Pd1 S6 Ta2 [C2/m, No. 12], neutral S vacancy (V_S) / r²SCAN+rVV10 / M_tot(with vacancy) − M_tot(pristine) 0.00 μ_B
spinel CuIr2S4 / r2SCAN / B_0 125 GPa
4H-SiC, doped with 10^19.5 cm⁻³ Al, grown at 1600 °C with anion share 0.7 / our DFT code (r²SCAN) / log10 of the hole concentration in cm⁻³ 18.75 / acceptor level E_A 0.160 eV / log10 concentration at the solubility limit (at./cm³) 20.01 / supersaturation Δμ -0.367 eV
Na2SnCl6 [R-3] / r²SCAN+rVV10 / magnetic moment per atom 0.00 μ_B/atom
H2 N3 Th3 [R3m, No. 160] / HSE06 / theoretical band gap 0.00 eV
Mg2 O4 Si1 (100) [Fd-3m, No. 227] / r2SCAN / valence band maximum below the vacuum level 7.74 eV
TiTaWB6 [R3m] / r2SCAN / mass density 10.06 g cm⁻³ / decomposition energy (negative if stable) 99 meV atom⁻¹ / cohesive energy E_c 7.05 eV/atom / density of states at the Fermi level 0.36 per eV per atom
Ba2 Cl1 F3 [P-3m1, No. 164] / r2SCAN / ΔE_f -3.87 eV/atom
Ba1 Ge1 Ni4 (010) [Cmmm, No. 65], nonmagnetic calculation / r2SCAN / E_surf 1.02 J/m^2
B1 Cs1 N2 Rb2 [I4/mmm, No. 139] / r²SCAN+rVV10 / ΔE_f -0.56 eV/atom
K2 O2 S1 Zr1 [Cmcm, No. 63] / r2SCAN / theoretical band gap 3.65 eV
C4 Mo2 Ta3 (10-17) [R-3m, No. 166] / r²SCAN+rVV10 / E_surf 2.30 J/m^2
N2 Os3 Ti1 W2 [P-3m1, No. 164] / r2SCAN / magnetic moment per atom 0.00 μ_B/atom
C2 I1 P1 Sc4 [P63/mmc, No. 194] / r²SCAN+rVV10 / V/N 17.2 Å³ per atom
AlHF2 [P-1] / r2SCAN / theoretical min. direct gap 5.43 eV
Bi2 S5 Sr2 (0001) [P-3m1, No. 164] / r²SCAN+rVV10 / valence band maximum below the vacuum level 6.91 eV
Hf2 O6 Si1 [I41/a, No. 88] / r2SCAN / ΔE_f -3.48 eV/atom
In1 La1 Pt4 [F-43m, No. 216] / PBE / mass density 14.76 g cm⁻³ / decomposition energy (negative if stable) -31 meV atom⁻¹ / cohesive energy E_c 5.61 eV/atom / density of states at the Fermi level 0.52 per eV per atom
Cl6 Li2 Sn1 [P-31m, No. 162] / r²SCAN+rVV10 / theoretical band gap 3.46 eV
−1.2% strained Cl-Si(O)(O)-S-Si-OH dimer / r²SCAN ΔSCF with a full core hole / core-level shift (CLS) of O 1s -0.12 eV / Si 2p CLS (right atom) 1.35 eV
Bi2 Cl1 O4 Y1 [P4/mmm, No. 123], start: r²SCAN / GW (G₀W₀@r²SCAN) / theoretical band gap 2.86 eV; vs observed: band gap 2.5 eV (powder, diffuse reflectance)
Mg1 Rh1 Ti2 [P4/nmm, No. 129] / r2SCAN / ΔE_f -0.40 eV/atom
As6 Co4 K3 W2 (001) [I-4m2, No. 119], another termination / r2SCAN / E_surf 0.59 J/m^2
O6 Si2 Sn1 [C2/c, No. 15] / HSE06 / theoretical min. direct gap 5.40 eV
ordered AlSe0.5S0.5 [R3m, No. 160] / rev-vdW-DF2 / mass density 2.93 g cm⁻³ / decomposition energy (negative if stable) 20 meV atom⁻¹
pyrochlore Lu2Ti2O7 [Fd-3m, No. 227] / r2SCAN / mass density 7.41 g cm⁻³ / decomposition energy (negative if stable) 19 meV atom⁻¹ / cohesive energy E_c 7.04 eV/atom; vs observed: density 7290 kg/m³
O4 Si1 Th1 [I41/amd, No. 141] / HSE06 / theoretical min. direct gap 7.03 eV
slab of rhodium on iridium (111) subjected to −1 percent strain / VASP (RPBE) / mean d-band energy -1.85 eV / lowest ΔE for place exchange with the second layer -0.04 eV / overpotential for the oxygen reduction reaction 1.22 V / HER overpotential 0.14 V / dissolution potential 0.803 V
CuAlO2:Mg ([Mg] = 10^19.85 cm⁻³, growth temperature 1080 °C, anion share 0.85, Cu share 1) / HSE06 defect energies in mass-action equilibrium (remark: in holes, at the solubility limit) / log10 doping limit (cm⁻³) 17.54
La2NiGa [Amm2] / r2SCAN / ΔE_f -0.42 eV/atom
Ge1 K4 O4 [P-1, No. 2] / r2SCAN / magnetic moment per atom 0.00 μ_B/atom
ZnTe grown in a hydrogen ambient (10^0 bar, 1000 °C, anion share 0.75) with P at a doping level of 10^17.25 cm⁻³ and given a post-growth anneal at 400 °C / VASP (PBEsol with hybrid band edges) / log10 of the hole concentration in cm⁻³ 17.71 / acceptor level E_A 0.0447 eV / base-10 logarithm of the compensating charge per cubic centimeter 14.26 / supersaturation Δμ -0.689 eV